Computed values

| Compound | Symmetry | System | Theory | Remark | Result | experiment |
|---|---|---|---|---|---|---|
| LaPbO2Br | I4mm | - | PBEsol | - | elastic constant C13 17.58 GPa; elastic constant C33 28.18 GPa; elastic constant C44 15.27 GPa; Poisson's ratio (Hill average) 0.239; longitudinal speed of sound in a polycrystal 3.013 km/s; transverse speed of sound in a polycrystal 1.764 km/s | - |
| NbMoSi | Pnma | - | PET-OMat-S (machine-learned potential) | - | formation energy -0.51 eV/atom | - |
| AlNiTi$_{6}$ | Pm-3, no. 200 | (001) biaxial strain, ε = -0.5% | optPBE-vdW | - | volume 15.8 Å³/atom | - |
| In$_{2}$Ni$_{5}$ | Cccm, no. 66 | (001) biaxial strain, ε = -3% | r²SCAN+rVV10 | - | density of states within about 0.4 eV of the Fermi level 0.841 states/eV per atom; energy relative to the unstrained cell 20.13 meV/atom; mean in-plane stress, positive in tension -8.088 GPa | - |
| Nb$_{2}$Se | P4/nmm, no. 129 | - | rVV10 | - | volume 19.8 Å³/atom | Nb2Se (C2/m): volume = 18.51 Å³/atom (diffraction) |
| Fe4Ni3 | I4/mmm | -1.2% uniaxial strain along [001] | r2SCAN | - | density of states within about 0.2 eV of the Fermi level 0.777 states/eV per atom; spin polarisation near the Fermi level -66.91 %; largest spin moment on one atom 2.867 μB; energy relative to the unstrained cell 0.911 meV/atom; uniaxial stress, positive in tension -2.070 GPa | - |
| MoZrPdSe$_{6}$ | P3m1, no. 156 | - | rVV10 | - | formation energy -0.58 eV/atom | - |
| MgCs$_{2}$Si | Cmcm, no. 63 | - | PBEsol | without LO-TO splitting | highest zone-center phonon 372 cm-1 | - |